* NbV2SiC4 [P3m1]: DFT-LDA average volume per atom 11.5 Å³/atom
* Ba4MgCd [P4/mmm, tetragonal]: HISS lowest zone-center optical phonon frequency (negative if imaginary) 24.96 cm-1
* CuPt-ordered Ga2PAs [R3m, rhombohedral], +0.5% equibiaxial strain in (0001): DFT (r2SCAN) strain energy 0.536 meV/atom, mean in-plane stress (negative in compression) 0.926 GPa
* MgZr2Sn [I4/mmm]: DFT (PBEsol) (remark: without LO-TO splitting) ω_max(Γ) 281 cm-1
* MoP [P-6m2], +1.5% biaxial strain in the (0001) plane, other dimensions held: DFT (r2SCAN) ρph(300 K) in the ab plane 13.92 μΩ-cm, e-ph resistivity at room temperature (I ∥ c) 10.20 μΩ-cm, e-ph coupling constant 0.287, electron mean free path λ (300 K) 9.620 nm
* ZnSiSO2 [Pmc21, orthorhombic], at a pressure of 4 GPa: AM05+U+SOC calculated lowest direct band-gap energy E_dir 2.119 eV
* ZrTi2RuN4 [R3m, rhombohedral]: PET-OMAD-S (machine-learned potential) bulk elastic modulus 260 GPa
* SrGe5Te6 [C2/m]: DFT (PBEsol) calculated electronic band gap 0.69 eV
* Cs3RbAuI2Cl [Pm]: DSH calculated electronic band gap 5.06 eV
* Al2In2NP3 [Cm, monoclinic]: SOGGA ΔE_mix vs. Cm In4NP3 and Cm Al4NP3 45.10 meV/atom
* CdZrN2 [R-3m, rhombohedral]: WC (remark: doubtful) hole effective mass mh* harmonically averaged over directions 0.612 m0
* SnSiSe3 [R-3]: AM05 electron effective mass 0.21 m0
* Hf2AgCu [P4mm]: TM formation energy -0.11 eV/atom
* PbZn3Se3Te [P3m1, trigonal]: BEEF-vdW formation energy -0.53 eV/atom
* SrIn3 [R-3m, rhombohedral]: DFT (PBEsol) direction-averaged ρλ 19.48 10⁻¹⁶ Ω m², resistivity–mean free path product in the basal plane 19.22 10⁻¹⁶ Ω m², ρ0λ along c 20.04 10⁻¹⁶ Ω m², ν_VRH 0.351, aggregate compressional wave velocity VP 2.805 km s⁻¹, S-wave velocity of the polycrystalline material 1.344 km s⁻¹
* Zr3In [Pm-3n, cubic]: PET-OMAD-S (machine-learned potential) average volume per atom 21.6 Å³/atom; vs expt.: Zr3In (Pm-3m): volume 22.18 Å³/atom (diffraction)
* orthorhombic Cu2GeSe3: PET-OMat-S (machine-learned potential) lowest zone-center optical phonon frequency (negative if imaginary) 52.33 cm-1
* NbNi6Ga [P4/mmm, tetragonal]: DFT (PBEsol) single-crystal elastic constant C33 306.1 GPa, single-crystal elastic constant C44 137.2 GPa, ν_VRH 0.294, aggregate compressional wave velocity VP 6.208 km s⁻¹, S-wave velocity of the polycrystalline material 3.354 km s⁻¹, θD from elastic constants 494.9 K
* Ba3In2As4 [C2/m, monoclinic]: hybrid DFT (HSE06) calculated electronic band gap 0.66 eV
* LaGaOSe2 [Pbcm, orthorhombic]: hybrid DFT (HSE06) formation energy -1.96 eV/atom
* TiNiSi4 [P4/mmm], +1.6% biaxial strain in the (100) plane: hybrid DFT (HSE06) electronic DOS in a window of about ±0.2 eV centered on the Fermi energy 0.289 states/eV per atom
* MgBi2HfO6 [R3, rhombohedral]: r²SCAN+D3(BJ)-ATM (remark: without LO-TO splitting) ω_max(Γ) 701 cm-1
* Li2Ga2S3Se [R3m, rhombohedral]: optB88-vdW electronic DOS in a window of about ±0.2 eV centered on the Fermi energy 0.549 states/eV per atom
* CaSr4 [R-3m, rhombohedral]: hybrid DFT (HSE06) (remark: without LO-TO splitting) ω_max(Γ) 109 cm-1
* CaRuN [P42/mmc, tetragonal]: hybrid DFT (HSE06) calculated electronic band gap 0.00 eV
* TaAsO5 [P4/nmm, tetragonal]: DFT (PBEsol) lowest zone-center optical phonon frequency (negative if imaginary) -62.75 cm-1, relative permittivity εr (electronic contribution, averaged over directions) 4.412, zero-frequency electronic refractive index (directional average) 2.101, optical anisotropy Δn (ne − no) 0.063
* BeZnTeSe [Cc]: DFT (PBEsol) average volume per atom 22.0 Å³/atom
* Zr3Hf2AlC2 [P3m1, trigonal]: DFT (PBEsol) formation energy -0.61 eV/atom
* rock-salt PbSe [Fm-3m], +1.2% biaxial strain in the (110) plane: DFT (PBEsol) (remark: doubtful: the gap is so narrow that the bands may be crossed or inverted) calculated electronic band gap 0.12 eV; vs expt.: unstrained PbSe (Fm-3m): band gap 0.26 eV (295 K, optical absorption edge)
* ZrMoSi2 [Pmm2, orthorhombic]: hybrid DFT (HSE06) (remark: doubtful: it includes the strain energy of another functional's geometry) formation energy -0.36 eV/atom
* Li6S2Se [I4/mmm, tetragonal]: DFT (PBEsol) (remark: doubtful) electron effective mass 0.39 m0
* Zn2TeSe [Cm], +0.8% biaxial strain in the (001) plane: DFT (PBEsol) (remark: doubtful) static k value 9.7